Calculated properties

MnCoPdNi [Pmm2, orthorhombic] by GGA-PBE => total magnetic moment per atom 1.57 μ_B/atom
VTaO4 [Cmmm], (100) surface, 13.1 Å film by GGA-PBEsol => total magnetic moment per atom 0.30 μ_B/atom
VNbO4 [I4_1md, tetragonal] by PBE+U => total magnetic moment per atom 0.33 μ_B/atom
CoPtNi(010) [Imm2, orthorhombic], 7.3 Å thick film by vdW-DF-cx => total magnetic moment per atom 0.99 μ_B/atom
VSn2S6 [C2/m], sheet, 2 layers by GGA-PBE => total magnetic moment per atom 0.11 μ_B/atom
CoAu [P4/mmm] by GGA-PBE => total magnetic moment per atom 0.88 μ_B/atom
iron(III) niobate (FeNbO4) [Cmmm, orthorhombic], (010) face, 13.4 Å thick film by GGA-PBEsol (remark: not the ground state) => total magnetic moment per atom 0.81 μ_B/atom
Ti2TaNbO8 [Immm, orthorhombic] by RPBE => total magnetic moment per atom 0.14 μ_B/atom
CoNiTi2O6 [R3, rhombohedral] by r²SCAN (remark: not the ground state) => total magnetic moment per atom 0.50 μ_B/atom
MnNiTe2(10-10) [P-3m1, trigonal], 6.9 Å thick film by MS2 (remark: doubtful) => total magnetic moment per atom 0.82 μ_B/atom
cobalt chloride (CoCl2) [P-3m1, trigonal], sheet, 2L by rev-vdW-DF2 => total magnetic moment per atom 1.00 μ_B/atom
nickel (Ni) [Fm-3m, cubic] by GGA-PBE => total magnetic moment per atom 0.67 μ_B/atom [experiment: saturation moment per atom 0.616 μB]